Computed values

Al1 K1 O4 Sn1 [I-4, tetragonal]
functional: r2SCAN+D3(BJ)-ATM
calculated Eg: 3.7 eV

Ni5 Sc1 [F-43m, cubic], -0.8% biaxial strain in the (111) plane
functional: PET-OMAD-S (machine-learned potential)
remark: without LO-TO splitting
highest-frequency Γ mode without LO–TO splitting: 423 cm⁻¹

ordered InAs0.8Sb0.2 [I-4m2, tetragonal]
functional: PET-OMat-S (machine-learned potential)
softest optical mode frequency at q = 0 (negative if unstable): 36.83 cm⁻¹
isotropic average of the lattice thermal conductivity tensor at 300 K: 9.695 W m⁻¹ K⁻¹
κL perpendicular to c at 300 K: 10.96 W m⁻¹ K⁻¹
average κL at 300 K (isotopically pure): 9.711 W m⁻¹ K⁻¹

InGa2AlP4 [I-4]
functional: DFT-r2SCAN
formation enthalpy: -0.5 eV/atom

Al1 B1 Cu2 Se4 [I-4, tetragonal], -1.5% uniaxial strain along [001]
functional: HSEsol
remark: without LO-TO splitting
highest-frequency Γ mode without LO–TO splitting: 585 cm⁻¹

Ag4 Ba1 Pd2 [I4/mmm, tetragonal]
functional: DFT-r2SCAN
formation enthalpy: -0.2 eV/atom

2H-WTe2, +2% uniaxial strain along [0001], other dimensions held
functional: DFT-HSE06
calculated Eg: 1.3 eV
experiment: WTe2 (1T'): band gap = 0.06 eV (monolayer, film, epitaxial, approximate, spin-orbit gap, STS and ARPES)

CdP2 [Pna21]
functional: DFT-r2SCAN
atomic volume: 23 Å³/atom
experiment: volume = 23.07 Å³/atom (diffraction)

As4 Ca1 H4 Mg3 [P2, monoclinic]
functional: DFT-PBEsol
K0: 26 GPa

Ti2PtPdGa2 [P-6m2], at 16 GPa
functional: DFT-PBEsol
calculated Eg: 0.0 eV

Mg3GaN [Pm-3m]
functional: DFT-HSE06
K0: 79 GPa

CrSi2-type TaGe2, at 5 GPa
functional: DFT-r2SCAN
softest optical mode frequency at q = 0 (negative if unstable): 75.50 cm⁻¹

Ca1 Ge1 Se1 Te1 [P2/m, monoclinic]
functional: DFT-r2SCAN
calculated density: 4.837 g/cc
mean nearest-neighbour distance: 2.983 Å
unit cell dimension a: 7.364 Å
unit-cell parameter b: 4.249 Å
c-axis length: 7.425 Å
lattice parameter β (conventional cell): 109.3 °

Li3 Se2 Ta1 Te2 [Cmm2, orthorhombic], -0.75% uniaxial strain along [010]
functional: DFT-PBEsol
softest optical mode frequency at q = 0 (negative if unstable): 34.57 cm⁻¹
average high-frequency dielectric constant: 4.015
orientationally averaged refractive index in the long-wavelength limit: 2.004

Cu1 Mg1 Na1 Se2 [P2/c, monoclinic]
functional: DFT-r2SCAN
calculated density: 3.788 g/cc
mean nearest-neighbour distance: 2.463 Å
unit cell dimension a: 6.792 Å
unit-cell parameter b: 5.111 Å
c-axis length: 6.920 Å
lattice parameter β (conventional cell): 101.2 °

zinc-blende CdSe, +2.4% biaxial strain in the (110) plane
functional: DFT-r2SCAN
calculated density: 5.365 g/cc
mean nearest-neighbour distance: 2.674 Å
shortest Se–X distance (X in the first shell): 2.674 Å
distance from Se to its farthest first-shell neighbor: 2.689 Å
strain component in the direction normal to (110): -2.296 %
experiment: unstrained CdSe (zinc blende, F-43m): density = 5.66 g/cm³

Cu2CaGeTe4 [I-42m], -0.8% biaxial strain in the (100) plane
functional: DFT (LDA)
strain energy Es: 0.335 meV/atom
direction-averaged in-plane stress σip (positive for tension): -0.231 GPa

SrPtAl2 [R3m]
functional: DFT-HSE06
calculated Eg: 0.0 eV

Sn2 Ta1 V1 [I4mm, tetragonal]
functional: HISS
atomic volume: 20 Å³/atom

MgGe2 [R-3m]
functional: PBEsol+D3(BJ)
average DOS within approximately ±0.4 eV of the Fermi level: 0.263 states/eV per atom

Ba1 Mg1 O2 [P4/nmm, tetragonal], at 4 GPa
functional: DFT-HSE06
atomic volume: 14 Å³/atom

Ba2 La1 O6 Ta1 [C2/m, monoclinic], -3% biaxial strain in the (001) plane, other dimensions held
functional: DFT (LDA)
calculated Eg^dir: 3.580 eV

Cu4 Sc1 Ti1 Zr6 [I4mm, tetragonal], -1.2% biaxial strain in the (001) plane
functional: BEEF-vdW
average DOS within approximately ±0.4 eV of the Fermi level: 0.757 states/eV per atom

Ag2In [Cmcm]
functional: DFT-r2SCAN
remark: doubtful: the k-mesh, or the interpolation on it, may be too coarse; without LO-TO splitting
highest-frequency Γ mode without LO–TO splitting: 160 cm⁻¹

Pd3 Se2 [R32, rhombohedral], at 2.5 GPa
functional: DFT-HSE06
calculated Eg: 0.0 eV

Cl5 Fr2 Nb1 Se1 [I4mm, tetragonal]
functional: DFT-HSE06
calculated Eg: 2.8 eV

rock-salt ScSe [Fm-3m], +1.5% biaxial strain in the (110) plane
functional: DFT-HSE06
atomic volume: 20 Å³/atom
experiment: unstrained ScSe (Fm-3m): volume = 20.09 Å³/atom (diffraction)

As3 Be1 Cd1 Sb1 Sn2 [Cm, monoclinic], -3.6% biaxial strain in the (001) plane, other dimensions held
functional: PBEsol+D3(BJ)
calculated Eg: 0.0 eV

In4Al3P4Bi3 [R3m]
functional: PET-MAD-S 1.6 (machine-learned potential)
polycrystalline shear modulus in the Voigt-Reuss-Hill approximation: 25.30 GPa
isotropic Young's modulus in the Voigt–Reuss–Hill (VRH) scheme: 65.64 GPa
C11: 90.49 GPa
C12: 35.97 GPa
C13: 31.60 GPa
C33: 106.4 GPa

Cd2 Mg1 S1 Te2 [P3m1, trigonal]
functional: DFT-PBEsol
Debye temperature (elastic): 178.8 K

Cd2Zn2S3Te [P3m1]
functional: DFT (LDA)
atomic volume: 23 Å³/atom

Al1 B1 Cr2 [P63/mmc, hexagonal], -0.8% uniaxial strain along [11-20]
functional: SevenNet-0 (machine-learned potential)
atomic volume: 11 Å³/atom